BaCu2Se2 (Pnma): theory against experiment

### Grüneisen parameter at 300 K
| source | value | notes |
|---|---|---|
| a learned potential, quasi-harmonic to first order, on a structure that the potential relaxed and DFT didn't | 1.99 | calculated |
| experiment | 2.03 | 295 K, heat capacity with expansion and bulk modulus from synchrotron XRD |